Within r2SCAN, hexagonal Sc2TaGaC2 (P63/mmc) is found to have a volume of 14.6 Å³ per atom. cubic Pa3P4 (I-43d) was studied in r2SCAN, where its volume equals 20.4 Å³ per atom. In the lab, it shows a volume of 20.00 Å³/atom (diffraction). monoclinic CsSc6Se8 (P2/m) was studied in r2SCAN, where its volume equals 26.1 Å³ per atom. rhombohedral HfW3C4 (R3m) was studied in r2SCAN, where its volume equals 10.7 Å³ per atom. monoclinic Al7BN8 (Cm) was studied in r²SCAN+rVV10, where its volume equals 9.8 Å³ per atom. Within r²SCAN+rVV10, Cs2PtTe3 (Cmcm) is found to have a volume of 40.7 Å³ per atom. Within PBE0, monoclinic Al3F11 (P21/c) is found to have a volume of 11.0 Å³ per atom. Within r²SCAN+D4, rhombohedral Sb2S3 (R-3m) is found to have a volume of 24.5 Å³ per atom. In experiments on Sb2S3 (Pnma), the volume is 24.37 Å³/atom (diffraction). orpiment (As2S3) was studied in r²SCAN+rVV10, where its volume equals 23.6 Å³ per atom. In the lab, it shows a volume of 23.38 Å³/atom (diffraction). orthorhombic ZnV3O8 (Ima2) was studied in r²SCAN+U, where its volume equals 12.3 Å³ per atom. In experiments on ZnV3O8 (Iba2), the volume is 12.44 Å³/atom (diffraction). Within PBEsol, LiZrIrSi (F-43m) is found to have a volume of 14.5 Å³ per atom. Within r²SCAN+rVV10, bcc Cs (no spin) is found to have a volume of 117.1 Å³ per atom. In experiments on Cs (Im-3m), the volume is 110.45 Å³/atom (5 K, diffraction). Rb12HgU5Br36 (P-1) was studied in r²SCAN+U, where its volume equals 38.1 Å³ per atom. Within HSE06, monoclinic Ga2Ti2O7 (P21/c) is found to have a volume of 12.7 Å³ per atom. Within r2SCAN, Zr18O4N17 (C2/m) is found to have a volume of 12.2 Å³ per atom. Within r2SCAN, orthorhombic Na2TcN (Immm) is found to have a volume of 18.4 Å³ per atom. tetragonal LaSb2Se (P4/nmm) was studied in r²SCAN+rVV10, where its volume equals 28.0 Å³ per atom. cubic Th3HfO8 (Pm-3m) was studied in r²SCAN+rVV10, where its volume equals 13.6 Å³ per atom. triclinic Li5Ni2Co3O10 (P-1) was studied in r2SCAN, where its volume equals 8.1 Å³ per atom. BaPbI (R-3m) was studied in vdW-DF3-opt2, where its volume equals 44.7 Å³ per atom. orthorhombic TlBO3 (Pnma) was studied in r²SCAN+rVV10, where its volume equals 11.7 Å³ per atom. Within r2SCAN, trigonal KCr27S42 (P-3) is found to have a volume of 19.7 Å³ per atom. Within r2SCAN, monoclinic YTh2C6 (C2/c) is found to have a volume of 15.2 Å³ per atom. trigonal Hf4Zr2Sn3N4 (P3m1) was studied in r2SCAN, where its volume equals 15.9 Å³ per atom.